formula  symmetry  method  remark  result  experiment
CdHfO3  R32, no. 155  PBE  -  C44 37.90 GPa; ν (Hill average) 0.365; longitudinal acoustic velocity (polycrystalline average) 4.822 km s⁻¹; polycrystalline transverse sound velocity 2.224 km s⁻¹; Debye temperature (elastic) 313.1 K  -
InGaNSb  R3m, no. 160  MACE-MPA-0 (machine-learned potential)  -  C44 23.09 GPa  -
MgCdZn4O6  P3m1, no. 156  SevenNet-l3i5 (machine-learned potential)  -  C44 29.39 GPa; ν (Hill average) 0.369  -
Ag3Au2Bi  R32, no. 155  PET-OMat-S (machine-learned potential)  -  C44 21.74 GPa; maximum phonon frequency at Γ (simulation cell) 137.8 cm⁻¹; mixing energy relative to Au5Bi and Ag5Bi in the R32 structure -22.39 meV per atom  -
ordered In0.4Al0.6As  R3m, no. 160  PET-OMat-S (machine-learned potential)  -  C44 28.88 GPa; ν (Hill average) 0.262; empirical Vickers hardness estimate 4.938 GPa  -
Sn2Ge3Si3  P3m1  SevenNet-0 (machine-learned potential)  -  C44 3.21 GPa; ν (Hill average) 0.419; empirical Vickers hardness estimate 1.334 GPa  -
AuCuSn2  P312, no. 149  PET-OMAD-S (machine-learned potential)  -  C44 32.06 GPa; ν (Hill average) 0.364  -
L12 PtNi3  -  PBEsol  -  C44 140.9 GPa; max. atomic spin moment m_s 0.699 Bohr magnetons; ν (Hill average) 0.311; longitudinal acoustic velocity (polycrystalline average) 5.293 km s⁻¹; polycrystalline transverse sound velocity 2.774 km s⁻¹; Debye temperature (elastic) 407.3 K  -
TiNb2MoN4  P-6m2, no. 187  PET-MAD-S 1.6 (machine-learned potential)  -  C44 211.6 GPa; ν (Hill average) 0.196; longitudinal acoustic velocity (polycrystalline average) 8.281 km s⁻¹; polycrystalline transverse sound velocity 5.092 km s⁻¹; Debye temperature (elastic) 767.5 K  -
3R-MoSeS  -  GFN1-xTB (tight binding)  doubtful: it relaxed to a cell whose proportions differ from the given one's by over 8%  C44 11.76 GPa; mixing energy relative to MoS2 and MoSe2 in the R3m structure -9.864 meV per atom  -
PbSnSSe  R3m, no. 160  PBEsol  -  C44 50.76 GPa; ν (Hill average) 0.263; longitudinal acoustic velocity (polycrystalline average) 3.787 km s⁻¹; polycrystalline transverse sound velocity 2.147 km s⁻¹; Debye temperature (elastic) 239.9 K  -
TaNbWC3  I4mm, no. 107  PET-MAD-S 1.6 (machine-learned potential)  -  C44 78.56 GPa; ν (Hill average) 0.299; longitudinal acoustic velocity (polycrystalline average) 5.983 km s⁻¹; polycrystalline transverse sound velocity 3.204 km s⁻¹; Debye temperature (elastic) 480.2 K  -
MoGaAs  I4mm  PET-OMat-S (machine-learned potential)  -  C44 118.5 GPa; ν (Hill average) 0.170  -
ordered Mg0.8Cd0.2S  R3m, no. 160  MACE-MPA-0 (machine-learned potential)  -  C44 15.84 GPa; ν (Hill average) 0.351; longitudinal acoustic velocity (polycrystalline average) 5.564 km s⁻¹; polycrystalline transverse sound velocity 2.662 km s⁻¹; Debye temperature (elastic) 309.8 K  -
chalcopyrite AgInTe2  -  SevenNet-l3i5+D3(BJ) (machine-learned potential)  -  C44 12.61 GPa; ν (Hill average) 0.386; longitudinal acoustic velocity (polycrystalline average) 2.950 km s⁻¹; polycrystalline transverse sound velocity 1.269 km s⁻¹; Debye temperature (elastic) 132.6 K  longitudinal speed of sound 3.125 km/s (polycrystal, 295 K, ultrasonic pulse-echo), transverse speed of sound 1.504 km/s (polycrystal, 295 K, ultrasonic pulse-echo), Debye temperature 156 K (calorimetric, low-temperature heat capacity)
Rb3AgCr2O8  P-3m1, no. 164  MACE-MPA-0 (machine-learned potential)  -  C44 5.11 GPa; maximum phonon frequency at Γ (simulation cell) 940.1 cm⁻¹  -
LiGaSSe  P3m1, no. 156  PBE  -  C44 14.47 GPa; ν (Hill average) 0.305; longitudinal acoustic velocity (polycrystalline average) 4.427 km s⁻¹; polycrystalline transverse sound velocity 2.345 km s⁻¹; Debye temperature (elastic) 296.2 K  -
ScAlBr6  R-3  PET-OMat-S (machine-learned potential)  -  C44 26.27 GPa; maximum phonon frequency at Γ (simulation cell) 272.8 cm⁻¹  -
CoPdNi  P3m1  PET-OMat-S (machine-learned potential)  -  C44 69.64 GPa  -
MgGeO3  R32, no. 155  SevenNet-0 (machine-learned potential)  -  C44 84.31 GPa  -
Ta3NbC3  R3m, no. 160  PET-OMat-S (machine-learned potential)  -  C44 66.12 GPa; ν (Hill average) 0.323  -
Ga3BP4  R3m, no. 160  PET-OMAD-S (machine-learned potential)  -  C44 48.58 GPa  -
PbCdTe2  R-3m, no. 166  PBE  -  C44 19.98 GPa  -
TaRu2Al  P4/mmm, no. 123  MACE-MPA-0 (machine-learned potential)  -  C44 120.8 GPa  -